Calculated properties

1. ZrHf2S4Se2 (P3m1), -1% biaxial strain in the (0001) plane: r2SCAN+rVV10 direction-averaged hole mass m_h (harmonic mean) 0.323 m₀
2. rhombohedral tantalum molybdenum carbide (TaMoC2) (R-3m, #166), +2.4% biaxial strain parallel to (10-10): PBEsol Fermi-level density of states 0.444 states/eV per atom, average Fermi velocity 6.105 10⁵ m/s, energy difference ΔE with respect to the unstrained lattice 24.22 meV atom⁻¹, mean in-plane stress σ_∥ (positive = tensile) 14.64 GPa
3. rhombohedral scandium gallium nitride (ScGaN2) (R-3m, #166): AM05 bulk modulus B 213 GPa
4. CrSeO6 (P4mm): PET-OMat-S (machine-learned potential) average volume per atom 15.2 Å³/atom
5. indium(III) phosphide: rSCAN average volume per atom 25.6 Å³/atom [experimental value: volume = 25.03 Å³/atom (diffraction)]
6. Ga5Al3Se6S2 (P3m1): SevenNet-0+D3(BJ) (machine-learned potential) Hill-averaged shear modulus G_H 14.12 GPa, E_Hill 36.27 GPa, elastic constant C11 71.77 GPa, elastic constant C12 26.07 GPa, elastic constant C13 7.21 GPa, elastic constant C33 42.89 GPa
7. monoclinic tin platinum telluride (SnPtTe4) (C2/m, #12): PBE+D3(BJ) Fermi-level density of states 0.423 states/eV per atom
8. monoclinic arsenic selenide (C2/m, #12), uniaxial [001] strain of +2%: PBE+D3(BJ) (remark: doubtful: the k-points may have missed a band edge, or a crossing of bands) direction-averaged hole mass m_h (harmonic mean) 0.242 m₀
9. nitratine (NaNO3) (R-3c), at 6 GPa: HSE06@PBE calculated E_gap 5.32 eV
10. hexagonal yttrium mononitride (P-6m2, #187): PBEsol calculated E_gap 0.00 eV [experimental value: YN (Fm-3m): band gap = 1.5 eV]
11. Ni (Fm-3m): revPBE net spin moment 0.67 μB per atom [experimental value: saturation moment per atom = 0.6 μB (bulk)]
12. Hf3TiSSe7, nanosheet, in-plane strain: +1%, biaxial: LDA conduction band minimum below the vacuum level 5.54 eV
13. PdSe (P63/mmc), -1% uniaxial strain along [0001]: PBEsol average Fermi velocity 4.532 10⁵ m/s, energy difference ΔE with respect to the unstrained lattice 0.426 meV atom⁻¹, uniaxial normal stress (compression negative) -0.946 GPa
14. hexagonal molybdenum phosphide, -1% biaxial strain parallel to (0001): PBEsol lattice strain perpendicular to the (0001) planes 0.659 %
15. orthorhombic barium zirconium titanium oxide (Ba3ZrTi2O9) (Pmm2, #25): r²SCAN electron band mass 0.81 m₀
16. Fe3Ge (Pm-3m): PBE DOS within ~0.2 eV of E_F 0.738 states/eV per atom, average Fermi velocity 2.552 10⁵ m/s, DOS spin polarization near E_F -54.16 %, Hill-averaged shear modulus G_H 69.34 GPa, E_Hill 184.3 GPa, elastic constant C11 227.3 GPa
17. orthorhombic barium gadolinium silicide (BaGdSi4) (Immm, #71), -1% biaxial strain parallel to (010): PBEsol DOS within ~0.2 eV of E_F 0.498 states/eV per atom, DOS spin polarization near E_F -15.52 %, maximum atom-resolved spin moment 6.751 μ_B, energy difference ΔE with respect to the unstrained lattice 2.101 meV atom⁻¹, mean in-plane stress σ_∥ (positive = tensile) -1.494 GPa
18. hexagonal lanthanum cerium bromide (LaCeBr6) (P-6, #174), uniaxial [0001] strain of +3%: PBE+D3 net spin moment 0.12 μB per atom
19. wurtzite gallium(III) phosphide (P63mc, #186), uniaxial [11-20] strain of -1.2%: GFN1-xTB (tight binding) energy difference ΔE with respect to the unstrained lattice 1.071 meV atom⁻¹, uniaxial normal stress (compression negative) -1.296 GPa
20. orthorhombic bismuth cobalt aluminum oxide (Bi2CoAlO6) (Pmm2, #25), -1.6% biaxial strain parallel to (001): rev-vdW-DF2 (remark: not the ground state) average volume per atom 12.5 Å³/atom
21. monoclinic Pd3Ga2Sn2 intermetallic (Cm, #8): PBE theoretical density 8.494 g/cm3, mean distance to the closest neighbouring atom 2.636 Å, cell parameter a 12.50 Å, cell parameter along the b axis 4.105 Å, c-axis lattice parameter 5.407 Å, conventional unit cell angle β 101.2 degrees
22. hexagonal La3Ag intermetallic (P63/mmc, #194): PBEsol theoretical density 7.554 g/cm3, mean distance to the closest neighbouring atom 3.239 Å, cell parameter a 7.157 Å, c-axis lattice parameter 5.199 Å, Ag-site bond length averaged over the 12 nearest neighbours 3.410 Å
23. orthorhombic lead titanium tin oxide (Pb2TiSnO6) (Pmm2, #25), +0.75% biaxial strain parallel to (100): PBE (remark: doubtful) direction-averaged hole mass m_h (harmonic mean) 0.653 m₀
24. ZrSiO4 (P2): PBEsol theoretical density 3.232 g/cm3, mean distance to the closest neighbouring atom 1.719 Å, cell parameter a 5.888 Å, cell parameter along the b axis 5.596 Å, c-axis lattice parameter 8.734 Å, conventional unit cell angle β 100.9 degrees [experimental value: ZrSiO4 (zircon, I41/amd): density = 4.6 g/cm³ (natural zircon sand grains)]
25. NbSiCSn (Cm), at 0.5 GPa: r²SCAN DOS within ~0.4 eV of E_F 0.421 states/eV per atom
26. Bi2S3, sheet: LDA direction-averaged hole mass m_h (harmonic mean) 0.561 m₀
27. CuScHfTiO6 (R3): SevenNet-l3i5 (machine-learned potential) lowest ω_opt(Γ) (< 0 if imaginary) 74.94 1/cm
28. trigonal BaGeMoO6 (P312, #149): PBE average volume per atom 15.0 Å³/atom
29. WSeTe, sheet, +2.4% biaxial strain in its plane: Stillinger-Weber (force field) lowest ω_opt(Γ) (< 0 if imaginary) 130.1 1/cm
30. B1 scandium mononitride: PBE average volume per atom 11.5 Å³/atom [experimental value: volume = 10.94 Å³/atom (diffraction)]
31. Zr3TiSe8 (Pmm2): PBEsol (remark: doubtful: the gap is so narrow that the bands may be inverted) electron band mass 1.15 m₀
32. 2H-tungsten diselenide (P63/mmc, #194), -2% biaxial strain parallel to (0001): optB88-vdW lowest ω_opt(Γ) (< 0 if imaginary) 21.83 1/cm